Within DFT-r2SCAN, orthorhombic B4UV in Cmmm, #65 is found to have a volumetric mass density of 9.16 g/cm3 and an electronic density of states at the Fermi level N(E_F) of 0.38 per eV per atom.

Within r2SCAN+U, ZnFe(CO3)2 in R-3 is found to have a computed minimum vertical gap between the valence and conduction bands of 3.35 eV.

rhombohedral CrNaTe2 in R-3m, #166 was studied in DFT-r2SCAN, where its total magnetic moment per atom equals 0.00 μB per atom. When CrNaTe2 (P-3m1) is measured, the saturation moment per atom is 0.65 μB (single crystal, in a saturating field, 2 K, SQUID magnetometry).

rhombohedral LiMoO3 in R3c, #161 was studied in DFT-r2SCAN, where its total magnetic moment per atom equals 0.00 μB per atom.

Within DFT-r2SCAN, NaMgH3 in Pm-3m is found to have a total magnetic moment per atom of 0.00 μB per atom.

hexagonal MoN2Zn in P6_3/mmc, #194 was studied in DFT-r2SCAN, where its modulus of rigidity (G) equals 107 GPa and its Young's modulus equals 284 GPa.

Within r2SCAN+rVV10, cubic F6RbV in F-43m, #216 is found to have a total magnetic moment per atom of 0.00 μB per atom.

cubic FeGeOsTi in F-43m, #216 was studied in DFT-r2SCAN, where its computed minimum vertical gap between the valence and conduction bands equals 0.62 eV.

MgV2O4 in I41/a was studied in r2SCAN+U, where its total magnetic moment per atom equals 0.00 μB per atom.

Within DFT-PBE, Li4CuAlGe2 in I-42d is found to have a volumetric mass density of 3.83 g/cm3, a ΔE vs. competing phases of 7 meV/atom, an E_coh of 2.92 eV per atom and an electronic density of states at the Fermi level N(E_F) of 0.03 per eV per atom.

Within DFT-HSE06, tetragonal Hg2O4Si in P4_2/n, #86 is found to have a total magnetic moment per atom of 0.00 μB per atom.

tetragonal AuBaF in P4/nmm, #129 was studied in r2SCAN+rVV10, where its volumetric mass density equals 8.22 g/cm3, its ΔE vs. competing phases equals 112 meV/atom and its E_coh equals 4.69 eV per atom.